Computed values

Compound; Symmetry; System; Method; Remark; Result; expt.
monoclinic BiInSe2; C2/m; (111) surface; r2SCAN+rVV10; -; IP 4.8 eV; -
tetragonal VCu2Zn; P4/mmm; -; r2SCAN; -; V/N 13 Å^3/atom; -
orthorhombic NiRuTaO6; Pmmm; -; r2SCAN+U; -; V/N 11 Å^3/atom; -
orthorhombic CrWN2; Amm2; -; r2SCAN; -; magnetization M 0.0 Bohr magnetons per atom; -
hexagonal KPbP; P63mc; -; r2SCAN+rVV10; -; magnetization M 0.0 Bohr magnetons per atom; -
linnaeite (tricobalt tetrasulfide); -; -; r2SCAN; -; V/N 15 Å^3/atom; volume = 14.84 Å³/atom (diffraction)
Rb2HfTeO6; Fm-3m; -; r2SCAN+rVV10; -; bulk elastic modulus 174 GPa; -
trigonal Al2Mo4O9; P-3c1; -; derived from the RPA on the spins' coupling (on r2SCAN+U's orbitals); -; ΔE_RPA = E(FM) − E(lowest antiparallel order) 660 meV per magnetic atom; -
Ti3Al2O; P4132; -; PBEsol+DMFT at 600 K with a fixed double counting, paramagnetic; -; "band gap of the paramagnetic state from DMFT 0.0 eV; correlation-induced mass enhancement calculated with DMFT 1.20; electronic specific heat coefficient γ per formula unit from dynamical mean-field theory 7.0 mJ/(mol K²); DMFT instantaneous local magnetic moment 1.6 μ_B; DMFT persistent local moment 0.12 μ_B"; -
Na2FeSc3O7; P63/mmc; -; r2SCAN+U; -; "μ₀M (noncollinearity allowed) 0.00 T; resultant moment per magnetic site with spin orientations relaxed 0.00 μ_B"; -
triclinic InTiF6; P-1; -; r2SCAN+U; -; theoretical minimum direct band gap 1.88 eV; -
Cd2Sc2O5; C2/m; -; r2SCAN; -; "crystallographic density Dx 5.62 g/cm^3; energy relative to competing phases 41 meV atom⁻¹; atomisation energy per atom 5.37 eV per atom"; -
monoclinic Ti3B; P21/m; -; r2SCAN; -; ΔHf -0.4 eV per atom; -
tetragonal CaPb(AsO4)2; I-4m2; -; r2SCAN; -; "shear modulus μ 49 GPa; Young's modulus (Y) 128 GPa"; -
tetragonal Cu2IrWRe2S8; I-42m; (101) surface; r2SCAN; may be polar; E_surf 1.0 J/m²; -
orthorhombic NiScAlS4; Imma; -; r2SCAN+rVV10; -; "crystallographic density Dx 3.29 g/cm^3; energy relative to competing phases 35 meV atom⁻¹; atomisation energy per atom 4.95 eV per atom"; -
hexagonal Ti3Cr3GaGe2; P-62m; -; r2SCAN; -; "crystallographic density Dx 6.35 g/cm^3; atomisation energy per atom 4.27 eV per atom; DOS at the Fermi level 0.502 per eV per atom"; -
Ba2Sr2BeO5; Cmcm; -; r2SCAN; -; V/N 17 Å^3/atom; -
tetragonal Ti2GeTc3O12; I41md; -; HSE06; -; average altermagnetic spin splitting (HSE06) 0.142 eV; -
LaAuS; R-3m; -; r2SCAN+rVV10; -; V/N 26 Å^3/atom; -
Hf4Mn3Co2Ga3; C2/m; -; r2SCAN; -; "shear modulus μ 88 GPa; Young's modulus (Y) 210 GPa"; -
Ni2Ga2O5; P4/mmm; -; r2SCAN+U; -; V/N 13 Å^3/atom; -
triclinic aluminum phosphate (AlPO4); P-1; -; r2SCAN; -; "crystallographic density Dx 2.64 g/cm^3; energy relative to competing phases 184 meV atom⁻¹; atomisation energy per atom 5.73 eV per atom"; AlPO4 (berlinite (α-quartz type), P3121): density = 2.618 g/cm³ (298 K, X-ray diffraction)
orthorhombic Ca3Bi2O; Cmcm; (021) surface; r2SCAN+rVV10; -; E_surf 0.7 J/m²; -